First-principles data

When Cd2Zn3Se3Te2 (No. 8) (on the lattice of Mg2Zn3Se3Te2) is calculated with TASK, the computed min. direct gap is 2.067 eV.

When C24H12Cl4N4O2S8 (No. 2) (at 0.5 GPa) is calculated with r²SCAN+D3(BJ), the mean atomic volume is 12 A^3/atom. Measurements on C24H12Cl4N4O2S8 (P-1) at ambient pressure find a volume of 13.26 Å³/atom (293 K, diffraction).